Calculated properties

We ran LDA on W3ReO12 (space group Cm, #8) and found that its density of states within about 0.4 eV of the Fermi level is 0.122 states/eV per atom.
When ZrPd2Co (space group P4/mmm, #123) is calculated with GGA-PBEsol, the net moment is 0.18 μB/atom.
We ran TM on Zr4N2SbS (space group P-6m2) and found that its volume is 16.0 Å³/atom.
We ran GLLB-SC on β-cristobalite silica (space group I-42d, #122) (+6.75% shear strain between [100] and [001]) (remark: doubtful) and found that its hole mass (harmonic mean over directions) is 2.312 m_e.
We ran GGA-PBEsol on PbCdS2 (space group P3m1) (at 0.5 GPa) and found that its mean electron mass is 0.39 m_e.
We ran r²SCAN on C6HCl2N3O6 (space group C2, #5) (at 1.5 GPa) (remark: doubtful) and found that its mean electron mass is 5.60 m_e.
When gamma′-tetracobalt nitride (+2.25% biaxial strain in the (001) plane) is calculated with GAM, the net moment is 1.39 μB/atom.
We ran mBJ on Sr3MoO6 (space group C2/m, #12) and found that its theoretical smallest direct gap is 3.352 eV.
We ran rev-vdW-DF2 on NaTaI6 (space group C2/m, #12) (-2% biaxial strain in the (010) plane) and found that its volume is 37.3 Å³/atom.
When Sc3Zr2N4 (space group R-3m, #166) is calculated with r2SCAN+SOC, the density of states within about 0.2 eV of the Fermi level is 0.315 states/eV per atom.
We ran r²SCAN on BaGeS2O8 (space group R-3m, #166) and found that its hole mass (harmonic mean over directions) is 1.671 m_e.
When CrTe3Se8 (space group P-3m1, #164) is calculated with HSE, the net moment is 0.17 μB/atom.
We ran GGA-PBEsol on zinc germanium phosphide (space group Aem2, #39) and found that its onset of strong absorption (10 per μm) is 1.797 eV, its reflectance at 589 nm is 41.97 %, its refractive index at 589 nm is 4.450, its extinction coefficient at 589 nm is 0.984, its refractive index at 193 nm is 1.334 and its extinction coefficient at 193 nm is 2.678. As measured, ZnGeP2 (chalcopyrite, I-42d) has a refractive index of 3.09.
When YZnSn (space group P63/mmc) is calculated with LDA, the density of states within about 0.4 eV of the Fermi level is 0.209 states/eV per atom.
We ran PET-OMat-S (machine-learned potential) on Ba2Pt3AgSn4 (space group P-4m2) (remark: without LO-TO splitting) and found that its top optical phonon is 158 cm-1.
We ran r2SCAN+D3(BJ) on C5H6O2 (space group P21/c) (at 4.5 GPa) and found that its lattice constant a is 8.327 Å, its lattice constant b is 10.27 Å, its lattice constant c is 10.59 Å, its density is 1.768 g/cm³, its mean distance to the nearest neighbour is 1.115 Å and its shortest distance from C to its first shell of neighbours is 1.076 Å. As measured, C5H6O2 (P21/c) has a = 9.1 Å (single crystal, 163 K, single-crystal X-ray diffraction, on the paper's own axes).